formula & symmetry & system & observed & method & volume [Å³/atom] \\
\hline
ordered Hf0.5Ti0.5O2 & P-421m & (001) biaxial strain, ε = -0.5% & - & PET-OMat-S (machine-learned potential) & 11.6 \\
AlNi2Cu5 & C2/m & at 5 GPa & - & r²SCAN & 11.1 \\
MgAl2Ga & I-4m2 & - & - & MACE-MPA-0 (machine-learned potential) & 17.9 \\
C6H6N4O2 & P-1 & at 6 GPa & C6H6N4O2 (P-1) at ambient pressure: volume = 9.31 Å³/atom (153 K, diffraction) & PET-OMat-S+D3(BJ) (machine-learned potential) & 7.5 \\
C6H8N2O2 & P21/c & at 4 GPa & C6H8N2O2 (P21/c) at ambient pressure: volume = 9.13 Å³/atom (100 K, diffraction) & rVV10 & 7.3 \\
rutile TaO2 & - & uniaxially strained by +2.25% along [100] & unstrained TaO2 (I41/a): volume = 11.31 Å³/atom (diffraction) & r²SCAN & 11.8 \\
CuInSn2O6 & R3 & +2% uniaxial strain along [11-20] & - & GGA-PBEsol & 12.5 \\
NpCuSbO & P4/nmm & - & - & MACE-MPA-0 (machine-learned potential) & 18.4 \\
PbSnMgTe3 & C2 & - & - & HSE & 31.1 \\
ordered Mg1.5Zn0.5Cu & Cmmm & - & - & r²SCAN & 15.8 \\
ZrNb4 & C2/m & - & - & r²SCAN & 18.9 \\
Y2Zr2Rh3 & R-3m & +1% biaxial strain in the (0001) plane & - & r²SCAN & 21.4 \\
TiRu4Al3 & Fmmm & - & - & r²SCAN & 13.6 \\
K2Sn2O5 & C2/m & - & - & TPSS & 18.6 \\
SrMoPO2 & P4/mmm & - & - & r²SCAN & 15.7 \\
Ti5Mo4Co & P4/mmm & - & - & MACE-MPA-0 (machine-learned potential) & 15.3 \\